HSE06 hybrid DFT gives ordered Cd0.75Zn0.25S0.5Te0.5 [R3m, no. 160] (+1% biaxial strain in (0001), no Poisson relaxation) a calculated Eg (direct) of 0.965 eV, an energy difference ΔE with respect to the unstrained lattice of 2.009 meV atom⁻¹ and a mean in-plane stress (negative in compression) of 1.098 GPa. WC gives FeCoAl [I4mm, no. 107] a mean atomic volume of 11.5 Å³/atom. r2SCAN meta-GGA gives FeCu2Al4 [R3m, no. 160] a near-Fermi-level density of states (DOS, window half-width ≈ 0.4 eV) of 0.371 states/eV per atom. rVV10 gives Nb2MoVS8 [Pmm2] (remark: doubtful) a spin polarisation near the Fermi level of -14.71 %. DFT (PBEsol) gives CdZn6Se7 [R3m] (remark: without LO-TO splitting) a highest-frequency Γ mode without LO–TO splitting of 241 cm⁻¹. r2SCAN meta-GGA predicts that Cs4PtO4 [C2/m, no. 12] (biaxially strained by -3% in the (001) plane) has a mean atomic volume of 23.4 Å³/atom. HSE06+D3 predicts that ε-TeI4 (biaxially strained by -2.4% in the (001) plane) has a mean atomic volume of 43.5 Å³/atom. HSE06+D3 gives Se2S [P1, no. 1] (biaxially strained by -2.4% in the (001) plane) a lattice parameter a of 5.704 Å, a b-axis lattice constant of 5.742 Å, a unit-cell edge length c of 5.995 Å, a density of 3.322 g/cc, a mean nearest-neighbour (NN) spacing of 2.207 Å and a shortest S–neighbor distance in the first coordination shell of 2.181 Å. r2SCAN meta-GGA gives L1₂-ordered Pt3Ag (uniaxially strained by -1% along [110]) a mean atomic volume of 15.6 Å³/atom. In experiments on unstrained Pt3Ag (Pm-3m), the volume is 14.83 Å³/atom (diffraction). SevenNet-0 (machine-learned potential) gives MgMn2SeTe2 [Immm] (remark: not the ground state) a modulus of rigidity (Hill average) of 23.80 GPa, an E_Hill of 60.39 GPa, a Poisson's ratio (Hill) of 0.269, a speed of sound (longitudinal, polycrystalline) of 3.713 km/s, a polycrystalline shear wave velocity of 2.088 km/s and an elastic-constant Debye temperature TD of 240.7 K. HSE06 hybrid DFT predicts that Cs2LiNF6 [Fm-3m, no. 225] (6 GPa) (remark: doubtful) has a directional harmonic mean hole mass ⟨1/mh*⟩⁻¹ of 3.142 m0. SevenNet-l3i5 (machine-learned potential) gives CaBi2HfO6 [P-6m2, no. 187] a formation energy of -2.05 eV atom⁻¹. r2SCAN meta-GGA predicts that U2N2S [P-3m1, no. 164] (remark: doubtful) has a mean atomic volume of 17.0 Å³/atom. r2SCAN meta-GGA predicts that Ag5SnSb [P4/mmm] has a density of 8.878 g/cc, a mean nearest-neighbour (NN) spacing of 2.860 Å, a lattice parameter a of 4.505 Å, a unit-cell edge length c of 7.187 Å and an Ag-site bond distance averaged over the first neighbor shell of 3.015 Å. MACE-MPA-0 (machine-learned potential) predicts that Ni3Si [Fm-3m, no. 225] (remark: doubtful: the cell is unstable against strain in DFT) has a C11 of 190.3 GPa, a C12 of 218.8 GPa and a C44 of 115.0 GPa. HSE06 hybrid DFT gives RbMg4Sb3 [P4/mmm, no. 123] (uniaxial [001] strain of +1%, laterally clamped) a calculated band gap of 1.40 eV.